| Formula | Symmetry | Case | Functional | Volume [Å3/atom] | experimental value |
|---|---|---|---|---|---|
| delta-LiAlO2 | - | - | r2SCAN meta-GGA | 7.8 | LiAlO2 (P41212): volume 10.52 Å³/atom (diffraction) |
| Na2Hg3S4 | Pbca | - | r2SCAN meta-GGA | 24.0 | - |
| rock-salt ThS | - | - | r2SCAN meta-GGA | 23.4 | volume 22.93 Å³/atom (diffraction) |
| Cs2SnBr2Cl4 | I4/mmm | - | r2SCAN+rVV10 | 31.8 | - |
| LiMg2Si | Fm-3m | - | DFT (PBE) | 18.1 | - |
| BaNiN | Pbcm | - | r2SCAN meta-GGA | 20.2 | BaNiN (Pnma): volume 19.89 Å³/atom (diffraction) |
| LiYF4 | P4/nbm | - | r2SCAN meta-GGA | 11.7 | LiYF4 (I41/a): volume 11.93 Å³/atom (diffraction) |
| SrZnF4 | I41/amd | - | r2SCAN meta-GGA | 16.6 | SrZnF4 (I41/a): volume 14.42 Å³/atom (diffraction) |
| SrMgP2O7 | C2/c | - | r2SCAN+rVV10 | 13.9 | SrMgP2O7 (P21/c): volume 12.72 Å³/atom (293 K, diffraction) |
| Cd(IO3)2 | Aea2 | - | r2SCAN+rVV10 | 14.2 | Cd(IO3)2 (P212121): volume 15.86 Å³/atom (diffraction) |
| Ta2NbBi | P4/mmm | - | r2SCAN+rVV10 | 21.5 | - |
| BaMg2Sb2 | P-3m1 | - | HSE06 hybrid DFT | 32.4 | volume 31.92 Å³/atom (diffraction) |
| TiCuH | P4/nmm | - | r2SCAN meta-GGA | 10.2 | - |
| PbHfO4 | Pc | - | r2SCAN+rVV10 | 12.3 | - |
| Pb7ZnI16 | Cm | no spin | rev-vdW-DF2 | 42.4 | - |
| TmCuAs2 | I4/mmm | - | r2SCAN meta-GGA | 18.1 | TmCuAs2 (P4/nmm): volume 18.15 Å³/atom (295 K, diffraction) |
| La2ThO5 | R-3m | - | r2SCAN meta-GGA | 15.8 | - |
| CsCuAu2S2 | C2/m | - | r2SCAN+rVV10 | 22.8 | - |
| orthorhombic CaPbO3 | - | - | r2SCAN meta-GGA | 13.7 | - |
| Cu6Ga4S9 | Cm | - | DFT-LDA | 17.1 | - |
| wurtzite AlSb | P63mc | - | r2SCAN+D4 | 29.1 | AlSb (F-43m): volume 28.86 Å³/atom (diffraction) |
| LiMgF3 | R-3 | - | r2SCAN meta-GGA | 10.0 | - |
| Sc2Zr3Te10 | C2/m | - | DFT (PBE) | 31.5 | - |
| PtRhF5 | P2/c | - | r2SCAN meta-GGA | 13.2 | - |
| Ba3ZrO5 | I4/mcm | - | r2SCAN meta-GGA | 18.7 | - |
| LaTh2SbO4 | P4/mmm | - | DFT (PBE) | 19.1 | - |
| Ba2ZnBr2Cl4 | P21 | - | r2SCAN+rVV10 | 28.4 | - |
| DyCo2Si2 | I4/mmm | - | r2SCAN meta-GGA | 14.3 | volume 15.10 Å³/atom (diffraction) |
| PrOsGe | P4/nmm | - | r2SCAN meta-GGA | 21.7 | - |
| Ir3P2 | P-4m2 | - | r2SCAN meta-GGA | 14.4 | - |
| RbBaNiF7 | Cc | - | r2SCAN+U | 15.5 | - |
| Yb2Pd2Cd | P4/mbm | - | r2SCAN+rVV10 | 21.3 | - |